First-principles data

* Sb₂Se₂Te, neutral Se vacancy in a sheet, 35 atoms per supercell: HSE06@PBE calculated largest energy gap near the Fermi level 0.708 eV, calculated ε(lowest unoccupied) − ε(highest occupied) 0.708 eV
* MgSb2O6 in P42/mnm, N substituting for O (site 1 of 2), 1 in 24: HSE06 calculated largest energy gap near the Fermi level 3.233 eV, calculated ε(lowest unoccupied) − ε(highest occupied) 3.233 eV, total spin magnetic moment of the cell 1 μB, maximum spin magnetic moment on a single atom 0.705 μB; vs lab value: undoped MgSb2O6 (P42/mnm): optical gap = 4.3 eV (powder, optical)
* GeSi₂N₄ in Cc, #9: PBEsol calculated largest energy gap near the Fermi level 3.375 eV, calculated ε(lowest unoccupied) − ε(highest occupied) 3.375 eV
* GaS, sheet: HSE06@PBE calculated largest energy gap near the Fermi level 3.232 eV, calculated ε(lowest unoccupied) − ε(highest occupied) 3.232 eV
* ZnHgS₂ in P3m1, #156: HSE06@PBE calculated largest energy gap near the Fermi level 1.504 eV, calculated ε(lowest unoccupied) − ε(highest occupied) 1.504 eV
* MoSSe in P6̄m2, #187: r²SCAN calculated largest energy gap near the Fermi level 0.638 eV, calculated ε(lowest unoccupied) − ε(highest occupied) 0.638 eV; vs lab value: MoSSe (P3m1): band gap = 1.96 eV (film, 1 layer, 13 K, scanning tunnelling spectroscopy)
* Zn₂CdMgO₄ in Pm, #6: HSE06@PBE calculated largest energy gap near the Fermi level 2.321 eV, calculated ε(lowest unoccupied) − ε(highest occupied) 2.321 eV
* Al₂GaBN₄ in Pm, #6, neutral Ga vacancy, 32 atoms per supercell: r²SCAN+rVV10 calculated largest energy gap near the Fermi level 1.711 eV, calculated ε(lowest unoccupied) − ε(highest occupied) 0.047 eV
* Bi₄S₃Te₃ in Cm, #8, Se on the S site (site 1 of 3), site fraction 1/9: r²SCAN+rVV10 calculated largest energy gap near the Fermi level 0.412 eV, calculated ε(lowest unoccupied) − ε(highest occupied) 0.412 eV; vs lab value: undoped Bi2Te1.5S1.5 (alloy, R-3m): band gap = 0.2 eV (ARPES at 10-80 K)
* GeSi₂ in Cm, #8: SCAN calculated largest energy gap near the Fermi level 0.619 eV, calculated ε(lowest unoccupied) − ε(highest occupied) 0.619 eV
* cubic barium metastannate: PBEsol calculated largest energy gap near the Fermi level 0.369 eV, calculated ε(lowest unoccupied) − ε(highest occupied) 0.369 eV; vs lab value: band gap = 2.97 eV (cubic perovskite, single crystal, 300 K, STEM-EELS)
* Cd₂BeTe₃ in P3m1, #156: HSEsol calculated largest energy gap near the Fermi level 1.879 eV, calculated ε(lowest unoccupied) − ε(highest occupied) 1.879 eV
* Ga₂In₂SSe₃ in P3m1, #156: PBE+D3(BJ) calculated largest energy gap near the Fermi level 0.410 eV, calculated ε(lowest unoccupied) − ε(highest occupied) 0.410 eV
* ZnMgO₂ in P4/mmm, #123: r²SCAN calculated largest energy gap near the Fermi level 2.336 eV, calculated ε(lowest unoccupied) − ε(highest occupied) 2.336 eV; vs lab value: Mg0.5Zn0.5O (alloy): band gap = 4.5 eV (film)
* GeSe, Sb substituting for Se in a sheet, under -1% of biaxial strain in its plane, 1 in 16: HSE03 calculated largest energy gap near the Fermi level 1.331 eV, calculated ε(lowest unoccupied) − ε(highest occupied) 0.883 eV, total spin magnetic moment of the cell 1 μB, maximum spin magnetic moment on a single atom 0.273 μB
* Ge2SnSiO8 in P1, neutral O vacancy (site 7 of 8), 36-atom cell: HSE06@PBE calculated largest energy gap near the Fermi level 4.410 eV, calculated ε(lowest unoccupied) − ε(highest occupied) 4.410 eV
* Zn₂Cd₃MgS₆ in P3m1, #156, Li on the Cd site (site 2 of 3), site fraction 1/9: LDA calculated largest energy gap near the Fermi level 1.213 eV, calculated ε(lowest unoccupied) − ε(highest occupied) 0.000 eV
* In2GaAlO6 in R3: r²SCAN calculated largest energy gap near the Fermi level 2.844 eV, calculated ε(lowest unoccupied) − ε(highest occupied) 2.844 eV
* thortveitite-type magnesium diarsenate: WC calculated largest energy gap near the Fermi level 3.032 eV, calculated ε(lowest unoccupied) − ε(highest occupied) 3.032 eV
* InAl₂ScO₆ in R3, #146: HSE06 calculated largest energy gap near the Fermi level 5.189 eV, calculated ε(lowest unoccupied) − ε(highest occupied) 5.189 eV
* GeSi5N8 in Pm: HSE06@PBE calculated largest energy gap near the Fermi level 5.614 eV, calculated ε(lowest unoccupied) − ε(highest occupied) 5.614 eV
* AlGaMg₃O₆ in R3m, #160, neutral O vacancy (site 3 of 6), 44 atoms per supercell: PBE calculated largest energy gap near the Fermi level 1.314 eV, calculated ε(lowest unoccupied) − ε(highest occupied) 1.314 eV
* Ga₄P₃As in P4̄m2, #115: optB88-vdW calculated largest energy gap near the Fermi level 1.189 eV, calculated ε(lowest unoccupied) − ε(highest occupied) 1.189 eV; vs lab value: GaP0.75As0.25 (alloy, F-43m): band gap = 2.12 eV (300 K, indirect, single-crystal epitaxial film, optical measurement)
* MgZn3O4 in Cm, under -2.4% of biaxial strain in the (11-20) plane: HSE06@PBE calculated largest energy gap near the Fermi level 3.025 eV, calculated ε(lowest unoccupied) − ε(highest occupied) 3.025 eV; vs lab value: Mg0.25Zn0.75O (alloy, wurtzite, P63mc): band gap = 3.8 eV (film, 300 K, optical absorption)